Simulation summary

ordered AlAs$_{0.8}$Sb$_{0.2}$ (Imm2)
functional: DFT-HSE06
remark: doubtful: it includes the strain energy of another functional's geometry
E$_{form}$: -0.55 eV per atom

Li$_{2}$Ca$_{4}$PNSe$_{2}$ (I4/mmm)
functional: SCAN+rVV10
average volume per atom: 21.6 A^3/atom

LaAg$_{5}$ (P6/mmm)
functional: vdW-DF3-opt1
average volume per atom: 20.7 A^3/atom

Be$_{2}$Hg$_{5}$Te$_{7}$ (R3m)
functional: PET-OMat-S (machine-learned potential)
lowest zone-center optical phonon frequency (negative if imaginary): 15.58 cm⁻¹

CdInAlTe$_{4}$ (I$\bar{4}$)
functional: mTASK
remark: doubtful
average electron effective mass: 0.25 m0

TaRuAs (F$\bar{4}$3m), +1.5% biaxial strain in the (111) plane
functional: SCAN
ΔE vs. the undeformed cell: 8.826 meV per atom
avg. in-plane stress (+ = tension): 5.507 GPa

NaInZrF$_{6}$ (P312)
functional: PET-MAD-S 1.6 (machine-learned potential)
E$_{form}$: -3.32 eV per atom

Hf$_{2}$N$_{2}$S (P6$_{3}$/mmc)
functional: DFT-PBEsol
E$_{form}$: -1.92 eV per atom

ZrVSi (P4/nmm), on the lattice of NbVSi
functional: DFT-r2SCAN
average distance from each atom to its closest neighbor: 2.528 Å
mean Zr-site bond distance (CN = 5): 2.654 Å

MgPtSi (F$\bar{4}$3m)
functional: PBEsol+SOC
lowest zone-center optical phonon frequency (negative if imaginary): 207.3 cm⁻¹

bct elemental silicon (I4/mmm), at 2 GPa
functional: DFT-HSE06
average volume per atom: 20.7 A^3/atom
experiment: Si (Fd-3m) at ambient pressure: volume 20.02 Å³/atom (298 K, diffraction)

KHg$_{2}$AlS$_{4}$ (I222), at 1.5 GPa
functional: DFT-PBEsol
average volume per atom: 23.8 A^3/atom

MgCdSe2 (P-4m2), -3.6% biaxial strain in the (001) plane
functional: TM
average volume per atom: 26.6 A^3/atom

RuNi$_{2}$Ge$_{3}$ (P4/mmm)
functional: MACE-MPA-0 (machine-learned potential)
remark: without LO-TO splitting
maximum zone-center phonon frequency (no LO-TO splitting): 176 cm⁻¹

InAl2BAs4 (Amm2)
functional: PET-MAD-S 1.6 (machine-learned potential)
E$_{form}$: -0.21 eV per atom

MoSnSSe$_{3}$ (P3m1)
functional: DFT-HSE06
D(E) averaged from about 0.2 eV below to about 0.2 eV above E$_{F}$: 0.223 states/eV per atom

CsCl-type potassium hydride, +2.4% biaxial strain in the (001) plane, other dimensions held
functional: r2SCAN+D4
ΔE vs. the undeformed cell: 3.632 meV per atom
avg. in-plane stress (+ = tension): 1.234 GPa

Zr$_{3}$Ti$_{3}$Ge$_{2}$As (P$\bar{6}$2m), -1% biaxial strain in the (0001) plane
functional: HISS
D(E) averaged from about 0.2 eV below to about 0.2 eV above E$_{F}$: 0.166 states/eV per atom
ΔE vs. the undeformed cell: 3.138 meV per atom
avg. in-plane stress (+ = tension): -2.997 GPa

Cd3ZnS3Te (Pm), +0.5% biaxial strain in the (010) plane
functional: DFT-r2SCAN
lowest zone-center optical phonon frequency (negative if imaginary): 42.67 cm⁻¹

CsAcSeTe (R3m), -2.4% uniaxial strain along [0001]
functional: DFT-r2SCAN
average volume per atom: 42.2 A^3/atom

VAu$_{3}$ (P4/mmm)
functional: r2SCAN+rVV10
remark: not the ground state; doubtful
average volume per atom: 16.3 A^3/atom

Na3LiBr4 (Pm-3m)
functional: DFT (LDA)
remark: doubtful: the cell and its end members may not have kept one structure
energy of mixing ΔE$_{mix}$ (reference states: NaBr and LiBr, both in space group Fm$\bar{3}$m): 21.56 meV per atom

SrAuAg (P$\bar{6}$m2)
functional: DFT-r2SCAN
product of resistivity and electron mean free path in the ab plane: 15.53 10⁻¹⁶ Ω m²
ρλ product along [001]: 26.39 10⁻¹⁶ Ω m²

TaZr2CN2 (Imm2)
functional: PET-OMAD-S (machine-learned potential)
E$_{form}$: -1.47 eV per atom